Computed values

Formula	Symmetry	System	Theory	Remark	Result	lab value
YInGeSiO7	P1, #1	-	DFT-PBEsol	doubtful	hole effective mass (harmonic mean over directions) 1.965 m_e	-
ordered CdS0.5Se0.5	P-4m2, #115	-	HSE06@PBE	-	calculated smallest direct gap 1.500 eV	-
VFe6Co5	Cmmm	+4.5% shear strain between [100] and [010]	DFT-PBE	doubtful	average nearest-neighbor distance 2.438 angstrom; minimum first-shell distance around Co 2.433 angstrom; longest Co–X distance (X = first-shell neighbor) 2.519 angstrom	-
manganese telluride	Cmc21, #36	+0.75% uniaxial deformation along [010]	DFT-PBEsol	-	volume 29.1 Å3/atom	unstrained MnTe (P63/mmc): volume 26.62 Å³/atom (diffraction)
thallium(I) chloride	Cmcm, #63	-0.5% isotropic strain within the (100) plane	DFT-PBEsol	-	cell parameter a 4.214 angstrom; unit-cell parameter b 11.82 angstrom; cell length c 4.640 angstrom; crystal density 6.890 g cm⁻³; average nearest-neighbor distance 2.939 angstrom; minimum first-shell distance around Tl 2.939 angstrom	unstrained TlCl (CsCl type, Pm-3m): density 7.018 g/cm³ (298 K, X-ray density)
PbBi6Se10	R-3m, #166	-	GFN1-xTB (tight binding)	without LO-TO splitting	highest optical phonon frequency at Γ 236 cm^-1	-
GeSi7C8	R3m	+1.6% biaxial strain in the (0001) plane, other dimensions held	DFT-PBE	-	electron effective mass m* 0.44 m_e	-
ordered Mg0.25Zn0.75O	Pm, #6	-	MACE-MPA-0 (machine-learned potential)	-	volume 12.3 Å3/atom	-
Ba2SrTi3O9	Pm, #6	-1.2% isotropic strain within the (001) plane	MACE-MPA-0+D3(BJ) (machine-learned potential)	-	volume 12.6 Å3/atom	-
SbPbPO6	P312, #149	-	DFT-PBE	-	bulk modulus B 108 GPa	-
Li2FeO3	Cmc21	+2% biaxial strain in the (100) plane	DFT-PBEsol	-	longest Li–X distance (X = first-shell neighbor) 2.045 angstrom; ε_zz (z normal to the (100) plane) -1.237 %	-
ordered GaP0.75As0.25	Amm2, #38	-	DFT-PBE	-	calculated smallest direct gap 1.407 eV	-